Crystal & Symmetry & Case & lab value & Theory & Result \\
\hline
Zr3Hf2O10 & I4/mmm & at 1.5 GPa & - & PBE & length of lattice vector a 3.599 angstrom; cell length c 25.45 angstrom; density ρ 7.968 g/cm^3; mean nearest-neighbour (NN) spacing 2.200 angstrom; mean distance d_avg of the 8 nearest atoms from the Hf site 2.197 angstrom \\
tetragonal Co2PTa & I4_1/amd & - & - & PBE & length of lattice vector a 3.533 angstrom; cell length c 31.45 angstrom \\
Ca2MgH4P2O10 & P-1 & - & a = 5.734, b = 6.78, c = 5.441 Å (single crystal, single-crystal diffractometry, on the paper's own axes), density 2.99 g/cm³ (collinsite, single crystal, measured specific gravity, may contain some Fe) & PBEsol & length of lattice vector a 5.442 angstrom; unit-cell edge length b 5.704 angstrom; cell length c 6.782 angstrom; density ρ 2.983 g/cm^3; mean nearest-neighbour (NN) spacing 1.485 angstrom \\
monoclinic B3Mn4O10Sc & Cm & - & - & PBE+U & length of lattice vector a 7.755 angstrom; unit-cell edge length b 15.61 angstrom; cell length c 3.275 angstrom; cell angle beta (conventional cell) 99.90 deg \\
Se6SnTiZr & - & two-dimensional (2D) nanosheet & - & PBEsol & length of lattice vector a 3.691 angstrom; unit-cell edge length b 19.35 angstrom; mean nearest-neighbour (NN) spacing 2.589 angstrom; thickness excluding van der Waals radii 3.358 angstrom \\
tetragonal O6PbSn2Sr & P4/mmm & - & - & PBE & length of lattice vector a 4.119 angstrom; cell length c 8.239 angstrom; density ρ 7.463 g/cm^3; mean nearest-neighbour (NN) spacing 2.227 angstrom \\
ZnTa2O6 & C2/m & at 15 GPa & - & PBEsol & length of lattice vector a 9.508 angstrom; unit-cell edge length b 3.680 angstrom; cell length c 6.206 angstrom; density ρ 8.792 g/cm^3; mean nearest-neighbour (NN) spacing 1.859 angstrom; shortest bond length from Zn to its first coordination sphere 1.862 angstrom \\
V2AlO4 & I41/amd & -1% biaxial strain in the (001) plane & - & PBE & length of lattice vector a 5.789 angstrom; cell length c 8.397 angstrom; density ρ 4.553 g/cm^3; mean nearest-neighbour (NN) spacing 1.860 angstrom; shortest bond length from O to its first coordination sphere 1.782 angstrom; d_max from O to its first coordination shell 1.782 angstrom \\
CrBiMoSb3 & Pm & -2.4% uniaxial strain along [100] & - & PBEsol & length of lattice vector a 6.030 angstrom; unit-cell edge length b 3.242 angstrom; cell length c 7.042 angstrom; density ρ 8.713 g/cm^3; mean nearest-neighbour (NN) spacing 2.699 angstrom; shortest bond length from Mo to its first coordination sphere 2.696 angstrom \\
FeNiO2 & C2/m & -1% biaxial strain in the (100) plane & - & PBE & length of lattice vector a 5.415 angstrom; unit-cell edge length b 2.876 angstrom; cell length c 5.105 angstrom; density ρ 6.392 g/cm^3; mean nearest-neighbour (NN) spacing 2.090 angstrom; shortest bond length from O to its first coordination sphere 2.085 angstrom \\
tetragonal Ca2Ge2MgPb & P-4m2 & P-4m2 ordering, 100% unlike pairs & - & PBE & length of lattice vector a 4.947 angstrom; cell length c 6.985 angstrom; density ρ 4.439 g/cm^3; mean nearest-neighbour (NN) spacing 3.009 angstrom \\
hexagonal FeGaIn2Te6 & P-6m2 & - & - & PBEsol & length of lattice vector a 4.431 angstrom; cell length c 17.39 angstrom; density ρ 6.295 g/cm^3; mean nearest-neighbour (NN) spacing 2.718 angstrom \\
monoclinic AuBi2Cu5Sn4 & Cm & - & - & r2SCAN & length of lattice vector a 22.36 angstrom; unit-cell edge length b 4.247 angstrom; cell length c 5.140 angstrom; density ρ 9.578 g/cm^3; mean nearest-neighbour (NN) spacing 2.643 angstrom; cell angle beta (conventional cell) 90.37 deg \\
orthorhombic FFeO & Pmn2_1 & -3.6% (001) biaxial strain & unstrained FFeO (rutile, P42/mnm): density 4.58 g/cm³ (X-ray density, X-ray cell) & r2SCAN & length of lattice vector a 2.905 angstrom; unit-cell edge length b 4.465 angstrom; cell length c 4.884 angstrom; density ρ 4.763 g/cm^3; mean nearest-neighbour (NN) spacing 1.916 angstrom; shortest bond length from O to its first coordination sphere 1.845 angstrom \\
monoclinic O5TaV & P2/m & 15 GPa & - & PBEsol & length of lattice vector a 6.126 angstrom; unit-cell edge length b 3.499 angstrom; cell length c 7.299 angstrom; density ρ 6.665 g/cm^3; mean nearest-neighbour (NN) spacing 1.799 angstrom; shortest bond length from O to its first coordination sphere 1.662 angstrom \\
B-O5Ta2 & - & 4 GPa & O5Ta2 (C2/c): a = 12.785, b = 4.854, c = 5.528 Å (X-ray powder diffraction, on the paper's own axes); O5Ta2 (α, orthorhombic (low)) at ambient pressure: density 8.3 g/cm³ & r2SCAN & length of lattice vector a 12.76 angstrom; unit-cell edge length b 4.825 angstrom; cell length c 5.493 angstrom; density ρ 8.975 g/cm^3; mean nearest-neighbour (NN) spacing 1.893 angstrom; shortest bond length from Ta to its first coordination sphere 1.842 angstrom \\
cubic perovskite BaMoO3 & - & - & a = 4.04 Å (cubic perovskite), density 7.08 g/cm³ (cubic perovskite, theoretical density) & r2SCAN & length of lattice vector a 4.042 angstrom; density ρ 7.073 g/cm^3; mean nearest-neighbour (NN) spacing 2.188 angstrom \\
trigonal Ga2In2SSe3 & P3m1 & +4.5% (0001) biaxial strain & - & PBE+D3(BJ) & length of lattice vector a 4.027 angstrom; cell length c 15.79 angstrom; density ρ 4.779 g/cm^3; mean nearest-neighbour (NN) spacing 2.581 angstrom; shortest bond length from S to its first coordination sphere 2.567 angstrom; d_max from S to its first coordination shell 2.567 angstrom \\
monoclinic GaInS3 & C2/m & - & - & r2SCAN & length of lattice vector a 16.46 angstrom; unit-cell edge length b 3.774 angstrom; cell length c 7.188 angstrom; density ρ 4.268 g/cm^3; mean nearest-neighbour (NN) spacing 2.339 angstrom; cell angle beta (conventional cell) 101.9 deg \\
rhombohedral Al2InN7Sc4 & R3m & - & - & PBE & length of lattice vector a 3.144 angstrom; cell length c 53.37 angstrom; density ρ 4.869 g/cm^3; mean nearest-neighbour (NN) spacing 2.195 angstrom; shortest bond length from N to its first coordination sphere 2.139 angstrom; d_max from N to its first coordination shell 2.301 angstrom \\
tetragonal CoLa2O4 & I4/mmm & - & - & PBE & length of lattice vector a 3.823 angstrom; cell length c 12.84 angstrom; density ρ 7.096 g/cm^3; mean nearest-neighbour (NN) spacing 2.150 angstrom; shortest bond length from La to its first coordination sphere 2.351 angstrom; d_max from La to its first coordination shell 2.757 angstrom \\
monoclinic N2TiZr3 & Pm & -1.2% (010) biaxial strain & - & PBEsol & length of lattice vector a 5.215 angstrom; unit-cell edge length b 3.234 angstrom; cell length c 10.36 angstrom; density ρ 6.646 g/cm^3; mean nearest-neighbour (NN) spacing 2.153 angstrom; shortest bond length from Ti to its first coordination sphere 2.064 angstrom \\
zinc-blende CdTe & F-43m & +0.5% [111] uniaxial strain & unstrained CdTe (F-43m): a = 6.483 Å (300 K), density 5.849 g/cm³ & PBEsol & length of lattice vector a 6.498 angstrom; density ρ 5.812 g/cm^3; mean nearest-neighbour (NN) spacing 2.813 angstrom; shortest bond length from Cd to its first coordination sphere 2.813 angstrom; d_max from Cd to its first coordination shell 2.816 angstrom; avg. transverse strain ε_T -0.145 % \\
tetragonal O3PbZr & P4mm & - & O3PbZr (Pbam): density 8.3 g/cm³ & PBEsol & length of lattice vector a 4.117 angstrom; cell length c 4.254 angstrom; density ρ 7.977 g/cm^3; mean nearest-neighbour (NN) spacing 2.134 angstrom; shortest bond length from Zr to its first coordination sphere 1.976 angstrom; d_max from Zr to its first coordination shell 2.278 angstrom \\